Crystal	Space group	Case	Functional	Remark	Result	lab value
As3PTe6	Pm	-	r2SCAN+D3(BJ)	doubtful: the cells may differ in a second way, such as a distortion that only some of them made, so their differences needn't come from the stated change	⟨d_NN⟩ 2.687 Å; avg. distance from As to its 6 NNs 2.917 Å; avg. distance from P to its 6 NNs 2.873 Å	-
IrPt3	Pm-3m	constrained to the IrRh3 lattice	DFT (PBEsol)	doubtful	average Fermi velocity 4.037 10⁵ m/s	-
Zr2Co2Cu	Immm	-	hybrid DFT (HSE06)	-	density of states N(E) averaged over approximately E_F ± 0.2 eV 0.542 states/eV per atom	-
Ga2AlP2As	I-4m2	at 2 GPa	DFT (PBEsol)	-	volume 21 Å³ per atom	-
CuAgCdSiTe4	I-4	-	PET-OMat-S (machine-learned potential)	-	lowest optical phonon frequency at Γ (imaginary shown as negative) 32.64 cm^-1	-
BaCa2O3	Immm	-	rigid-ion Morse (force field)	-	modulus of rigidity (Hill average) 34.81 GPa; VRH-averaged elastic modulus E 90.61 GPa; Poisson's ratio (Voigt–Reuss–Hill average) 0.301; polycrystalline longitudinal elastic wave velocity v_l 5.317 km s⁻¹; speed of sound (shear waves, polycrystal) 2.834 km s⁻¹; Debye temperature from elastic constants 366.9 K	-
CoPdNi4	P2/m	-	rMS-RPBEl	-	net magnetization 0.9 μB per atom	-
K2ZnSiTe4	I-42m	-	DFT (r2SCAN)	-	volume 32 Å³ per atom	-
ordered Cs1.5Rb0.5PdSe2	C2	-	DFT (PBEsol)	doubtful	total (electronic + ionic) dielectric constant 10	-
ordered Sr0.5Ca0.5Cl	R-3m	-	DFT (LDA)	-	incompressibility 32 GPa	-
YInSc2Te2	P4mm	-0.8% (001) biaxial strain	hybrid DFT (HSE06)	-	volume 26 Å³ per atom	-
Ti2Ni3Al	P4/mmm	-	DFT (PBEsol)	-	volume 13 Å³ per atom	-
SrCu4P2	R-3m	-	hybrid DFT (HSE06)	-	calculated band gap 0.0 eV	-
Be5MgS4Te2	P3m1	-	MACE-MPA-0 (machine-learned potential)	-	modulus of rigidity (Hill average) 33.47 GPa; VRH-averaged elastic modulus E 86.15 GPa; elastic constant C11 111.9 GPa; elastic constant C12 46.34 GPa; elastic constant C13 37.39 GPa; elastic constant C33 142.5 GPa	-
Y3Rh2In	P4/mmm	-	PET-OMAD-S (machine-learned potential)	-	volume 21 Å³ per atom	-
Cu2Se	Pn-3m	-	DFT (PBEsol)	without LO-TO splitting	highest-frequency Γ mode without LO–TO splitting 343 cm^-1	-
TlVOBr3Cl	P1	-	DFT (r2SCAN)	doubtful	⟨ε_∞⟩ 7.040; directionally averaged long-wavelength refractive index 2.653	-
Ge6SiC	R3m	-0.5% uniaxial strain along [0001]	DFT (r2SCAN)	-	average transverse strain 0.080 %	-
MgSnAsP	I2_12_12_1	-	DFT (PBEsol)	without LO-TO splitting	highest-frequency Γ mode without LO–TO splitting 337 cm^-1	-
AuIn2SbTe2	I-4m2	-	CAM-B3LYP	-	volume 34 Å³ per atom	-
SrGe2	R-3m	-	optPBE-vdW	without LO-TO splitting	highest-frequency Γ mode without LO–TO splitting 221 cm^-1	-
Sc4TiVPd6	C2/m	-	DFT (r2SCAN)	doubtful	avg. distance from Ti to its 8 NNs 2.740 Å; avg. distance from V to its 8 NNs 2.848 Å	-
SrCaAuP	F-43m	-	TASK	-	hole eff. mass (directional harmonic avg.) 0.185 m0	-
NaYAs2O7	C2	-	DSH	-	calculated band gap 8.1 eV	-
LuSc3N4	P-43m	-	DFT (PBEsol)	-	E_form -1.7 eV per atom	-
stibnite-type Bi2S3	-	-0.75% (100) biaxial strain	HSE06+D3(BJ)	-	volume 23 Å³ per atom	unstrained Bi2S3 (Pnma): volume = 25.35 Å³/atom (diffraction)
ordered In0.6Ga0.2Al0.2Sb	R3m	-	DFT (r2SCAN)	-	volume 33 Å³ per atom	-
FrCsBaSrF6	F-43m	-	hybrid DFT (HSE06)	-	calculated band gap 7.6 eV	-
Ag3Zn	I4/mmm	-	PET-OMAD-S (machine-learned potential)	-	volume 16 Å³ per atom	-
NaLi2BiBr6	R-3	+2.25% biaxial (0001) strain at constant perpendicular cell length	PBEsol+D3	-	calculated band gap 3.3 eV	-
Hf2NbSb	P4/mmm	-	HISS	-	volume 20 Å³ per atom	-
BaAu2O2	I4_1/amd	-	hybrid DFT (HSE06)	-	calculated minimum vertical band gap 2.461 eV; hole eff. mass (directional harmonic avg.) 0.439 m0	-